{"formula": "Be₃Cu₂O₅", "sg": "I4̄m2", "xc": "r2SCAN+U", "energy above competing phases [meV/atom]": 30}
{"formula": "InPdTh", "sg": "P6̄2m", "xc": "DFT-r2SCAN", "net magnetic moment [μB per atom]": 0.0}
{"formula": "BiKSe₂", "sg": "C2/c", "xc": "r2SCAN+rVV10", "formation energy [eV per atom]": -0.9}
{"formula": "VK₂RbSe₃S", "sg": "Pnma", "xc": "r2SCAN+rVV10", "formation energy [eV per atom]": -1.3}
{"formula": "Zn₂GeTe₄", "sg": "I4̄", "xc": "r2SCAN+rVV10", "bulk modulus [GPa]": 38}
{"formula": "Ba23AgW7TcO48", "sg": "F-43m", "xc": "r2SCANh", "volume [Å³ per atom]": 17}
{"formula": "Th₄CrNi₂N₇", "sg": "Immm", "case": "(112) surface plane", "xc": "r2SCAN+rVV10", "surface energy [J/m²]": 1.8}
{"formula": "CuBiCl₄", "sg": "P4₁22", "case": "(102) surface plane", "xc": "DFT-r2SCAN", "ionization potential [eV]": 5.7}
{"formula": "YAl(BO3)2", "sg": "R-3", "xc": "an estimate of Ce³⁺'s light (PBEsol ΔSCF and a learned potential's force constants)", "estimated Stokes shift of Ce³⁺ [eV]": 0.19, "estimated width of each of Ce³⁺'s two emission bands at 300 K [meV]": 187}
{"formula": "Ti₆C₅Sb", "sg": "R3m", "xc": "a learned potential, on slabs that it relaxed and DFT didn't", "mean surface energy of the equilibrium shape, from slabs that a learned potential relaxed and DFT didn't [J/m²]": 1.62, "share of the equilibrium shape on its main form of face, from slabs that a learned potential relaxed and DFT didn't [%]": 55, "flatness of the equilibrium shape, from slabs that a learned potential relaxed and DFT didn't": 1.75, "elongation of the equilibrium shape, from slabs that a learned potential relaxed and DFT didn't": 1, "sphericity of the equilibrium shape, from slabs that a learned potential relaxed and DFT didn't": 0.81}
{"formula": "TaSeS", "sg": "Pnma", "xc": "r2SCAN+rVV10", "formation energy [eV per atom]": -1.1}
{"formula": "Zn7PdTa16O48", "sg": "C2/m", "case": "(100) surface", "xc": "DFT-r2SCAN", "remark": "may be polar", "surface energy [J/m²]": 1.2}
{"formula": "TaNb", "sg": "Cmmm", "xc": "DFT-r2SCAN", "volume [Å³ per atom]": 19}
{"formula": "Al₂HgLi₂S₅", "sg": "Cm", "xc": "DFT-r2SCAN", "formation energy [eV per atom]": -1.2}
{"formula": "Sc₃Cd₂YTe₈", "sg": "R3̄m", "xc": "r2SCAN+rVV10", "volume [Å³ per atom]": 32}
{"formula": "AgY₂LiTe₄", "sg": "P2/m", "case": "neutral Te vacancy (V_Te), tellurium chemical potential at its upper limit", "xc": "r2SCAN+rVV10", "formation energy [eV]": 2.8}